{"formula": "Ba3ZrTi2O9", "sg": "P4mm", "xc": "PBEsol+U", "remark": "doubtful", "hole effective mass mh* harmonically averaged over directions [m0]": 1.186}
{"formula": "Ag4PdNiSn2 intermetallic", "sg": "Pm, #6", "xc": "MACE-MPA-0 (machine-learned potential)", "E_f [eV/atom]": -0.06}
{"formula": "NiRuAl2 intermetallic", "sg": "P4/mmm, #123", "xc": "PW91", "E_f [eV/atom]": -0.70}
{"formula": "ilmenite-type manganese metastannate", "sg": "R-3, #148", "case": "(0001)-plane biaxial strain: -0.75%", "xc": "r2SCAN meta-GGA", "magnetic moment [μB per atom]": 0.00}
{"formula": "Au5PdSn6 intermetallic", "sg": "P-3m1, #164", "xc": "DFT (PBE)", "E_f [eV/atom]": -0.25}
{"formula": "ordered Mg0.5Zn0.5Ni", "sg": "Fm-3m, #225", "xc": "WC", "mean atomic volume [Å^3/atom]": 12.4}
{"formula": "ScIn3O6", "sg": "R3", "xc": "r2SCAN+rVV10", "remark": "doubtful", "hole effective mass mh* harmonically averaged over directions [m0]": 1.994}
{"formula": "B2 MnPt", "sg": "Pm-3m, #221", "xc": "r2SCAN meta-GGA", "remark": "not the ground state", "density of states within about 0.2 eV of the Fermi energy [states/eV per atom]": 0.435, "average electron speed at the Fermi level [10⁵ m/s]": 7.646, "spin polarization near EF [%]": -32.68, "maximum atom-resolved spin moment [μB]": 3.981, "experimental value": "MnPt (P4/mmm): ordered moment 4.3 μB (powder, for Mn, 295 K, neutron diffraction)"}
{"formula": "Co3Ni4Cu intermetallic", "sg": "P3m1, #156", "case": "(10-10) in-plane biaxial strain of -3%, no out-of-plane cell relaxation", "xc": "EAM (force field)", "elastic strain energy [meV per atom]": 25.09, "average of the two in-plane principal stresses (tension taken as positive) [GPa]": -12.82}
{"formula": "nickel tungsten antimonide (Ni2WSb)", "sg": "Fm-3m, #225", "xc": "WC", "density of states within about 0.2 eV of the Fermi energy [states/eV per atom]": 1.323, "average electron speed at the Fermi level [10⁵ m/s]": 2.482, "maximum atom-resolved spin moment [μB]": 0.002}
{"formula": "cesium gallium oxide (CsGaO2)", "sg": "Fd-3m, #227", "case": "at 5 GPa", "xc": "DFT (PBEsol)", "calculated electronic band gap [eV]": 3.52}
{"formula": "CoCuOSe", "sg": "R3m, #160", "xc": "PET-MAD-S 1.6 (machine-learned potential)", "bulk modulus K [GPa]": 122}